Calculated properties

We ran r2SCAN+rVV10 on ordered GeSe0.5S0.5 (space group P2_1/m) and found that its atomic volume is 22.4 Å³ per atom.

When KSiTe2 (space group Fmm2) is calculated with r2SCAN, the atomic volume is 38.4 Å³ per atom.

We ran r2SCAN on C3Bi2Se2 (space group C2/m) and found that its atomic volume is 22.9 Å³ per atom.

Experiment gives Co2Al5 (P63/mmc) a volume of 13.67 Å³/atom (diffraction). When Co2Al5 (space group P6_3/mmc) is calculated with r2SCAN, the atomic volume is 13.5 Å³ per atom.

We ran r2SCAN on Y2Pd8Si3As2 (space group Cmce) and found that its atomic volume is 17.0 Å³ per atom.

We ran r2SCAN+rVV10 on AuScS2 (space group R-3m) and found that its atomic volume is 22.4 Å³ per atom.

We ran r2SCAN on Sr3SiN3 (space group R-3) and found that its atomic volume is 18.1 Å³ per atom.

As measured, TlNiO3 (P21/c) has a volume of 10.66 Å³/atom (diffraction). When TlNiO3 (space group Pnma) is calculated with r2SCAN, the atomic volume is 10.6 Å³ per atom.

We ran r2SCAN on Ni3Pd (space group P4/nmm) and found that its atomic volume is 11.7 Å³ per atom.

When ordered Sn0.5Ge0.5F2 (space group Aem2) is calculated with r2SCAN+rVV10, the atomic volume is 16.1 Å³ per atom.

When Rh2ZnGa (space group Fm-3m) is calculated with r2SCAN, the atomic volume is 13.3 Å³ per atom.

When TiPt2Cd (space group P4/mmm) is calculated with r2SCAN, the atomic volume is 16.2 Å³ per atom.

We ran r2SCAN on ordered Zr0.25Ti0.75N (space group Cmmm) and found that its atomic volume is 10.2 Å³ per atom.

We ran r2SCAN+rVV10 on Al4Sb2Te3 (space group Imm2) and found that its atomic volume is 30.9 Å³ per atom.

We ran r2SCAN+rVV10 on Mg2ZnBeTe4 (space group Pmn21) and found that its atomic volume is 29.2 Å³ per atom.

We ran r2SCAN+U on Cu2O(SeO3) (space group P213) and found that its atomic volume is 12.8 Å³ per atom.